First-principles data

formula	space group	system	method	remark	result	expt.
Rh₂CuInB	#123	-	MACE-MPA-0 (machine-learned potential)	-	bulk elastic modulus 176 GPa	-
ordered Cd₀.₇₅Zn₀.₂₅Se₀.₂₅Te₀.₇₅	#160	(101̄0) biaxial strain, ε = -1.5%	DFT-HSE06	without LO-TO splitting	highest Γ-point phonon frequency 217 cm^-1	-
MgGa₂SnN₄	#25	-	DFT-HSE06	-	calculated Eg 1.7 eV	-
LaFe₂Ga₂	#139	-	r2SCAN+rVV10	-	mean atomic volume 18 Å³ per atom	-
BaCdAgGe2	I-4m2	-	DFT-r2SCAN	-	mean atomic volume 24 Å³ per atom	-
Al₂NP	#26	external pressure of 12 GPa	PET-OMAD-S (machine-learned potential)	-	Tr(κL)/3 at 300 K 40.73 W/(m K); lattice thermal conductivity (κxx + κyy + κzz)/3 at 300 K with one isotope per element 40.74 W/(m K)	-
ordered Sr₀.₅Ca₀.₅O	#141	-	MACE-MPA-0 (machine-learned potential)	-	Hill shear modulus 63.56 GPa; VRH-averaged elastic modulus E 155.2 GPa; c11 173.3 GPa; c12 48.09 GPa; c13 50.97 GPa; c33 186.9 GPa	-
SrPbHf₂O₆	#44	-	DFT-PBEsol	-	Hill shear modulus 81.64 GPa; VRH-averaged elastic modulus E 210.5 GPa; Hill-averaged Poisson ratio 0.289; polycrystalline P-wave velocity 5.497 km/s; speed of sound (shear waves, polycrystal) 2.994 km/s	-
fcc Zn	-	-	PET-OMat-S (machine-learned potential)	-	mean atomic volume 15 Å³ per atom	Zn (P63/mmc): volume = 15.21 Å³/atom (diffraction)
ZnPtO₃	#161	-	DFT-PBEsol	doubtful	average electronic part of the relative permittivity 10.52; n_avg (long-wavelength limit, mean over directions) 3.243	-
CsRbHCl	#160	(0001) biaxial strain, ε = +1.6%	DFT-r2SCAN	-	elastic strain energy 0.981 meV/atom; mean in-plane stress σ∥ (positive = tensile) 0.278 GPa	-
SrAgZnGa₂	#119	-	vdW-DF-cx	-	mean atomic volume 21 Å³ per atom	-
TaAu5	Cmmm	-	DFT-r2SCAN	-	formation energy 0.1 eV atom⁻¹	-
TiO	#187	-	HISS+SOC	-	mean atomic volume 9 Å³ per atom	TiO (Fm-3m): volume = 9.89 Å³/atom (diffraction)
Cr₇Ge	#200	(001) biaxial strain, ε = +0.5%	DFT-PBEsol	-	lowest optical-branch frequency at the BZ center (negative for an imaginary mode) 159.9 cm^-1	-
Ga4NP2As	P-4m2	-	DFT-r2SCAN	-	unit-cell edge length a 3.743 Å; length of lattice vector c 10.42 Å; crystal density 4.889 g/cm³; mean nearest-neighbour distance 2.249 Å	-
HfTaF6	Fm-3m	on the lattice of HfVF6	SCAN	doubtful: a missing or small moment may come from starting with too little spin, or none	DOS within ~0.2 eV of EF 0.962 states/eV per atom	-
Rb₄AgH₅	#166	-	r2SCAN+D3(BJ)-ATM	-	lowest optical-branch frequency at the BZ center (negative for an imaginary mode) -427.4 cm^-1; average electronic part of the relative permittivity 3.948; n_avg (long-wavelength limit, mean over directions) 1.987	-
KNaZn₃O₄	#8	-	DFT-PBEsol	-	Hill shear modulus 29.73 GPa; VRH-averaged elastic modulus E 79.54 GPa; Hill-averaged Poisson ratio 0.338; polycrystalline P-wave velocity 5.217 km/s; speed of sound (shear waves, polycrystal) 2.583 km/s	-
ordered GaP₀.₂₅As₀.₂₅Sb₀.₅	#156	-	DFT-r2SCAN	-	calculated Eg 0.0 eV	-
YbOCl	#166	external pressure of 2 GPa	r2SCAN+D3(BJ)	-	mean atomic volume 18 Å³ per atom	-
Fr2CuBr5	P4/mmm	-	DFT-r2SCAN	-	crystal density 4.877 g/cm³; mean nearest-neighbour distance 2.799 Å; unit-cell edge length a 7.437 Å; length of lattice vector c 5.596 Å; average distance from the Br site to its first coordination shell 2.554 Å	-
MoN2	P63/mmc	+2.4% uniaxial strain along [1-100]	DFT (LDA)	-	mean atomic volume 9 Å³ per atom	-
CsNaPdH2	I4mm	-	HSE12s	-	calculated direct gap Eg,dir 1.601 eV	-
HfTiAg4Al2	P-6m2	-	DFT-r2SCAN	-	mean atomic volume 18 Å³ per atom	-
Na₂GeBrCl₃	#38	-	HISS	-	electron band mass 0.60 m₀	-
scheelite-type ZrGeO₄	-	(100) biaxial strain, ε = -0.8%	HLE17	-	calculated direct gap Eg,dir 4.504 eV	-
MgIn₂GeN₄	#121	(100) biaxial strain, ε = -0.5%	DFT-HSE06	-	calculated Eg 2.0 eV	-
Ni₃Al	#225	-	DFT (LDA)	-	mean atomic volume 11 Å³ per atom	-
YPd₄CuGa₂	#123	-	r2SCAN+SOC	-	mean atomic volume 16 Å³ per atom	-
ordered Ba₀.₅Sr₀.₅TaNO₂	#107	-	DFT-r2SCAN	-	hole effective mass (harmonic mean over directions) 0.535 m₀; frequency of the highest optical mode at Γ in the computed cell 938.0 cm^-1	-
SrCa₅Se₆	#12	-	DFT-r2SCAN	-	average of the 6 shortest interatomic distances from the Se site 2.998 Å	-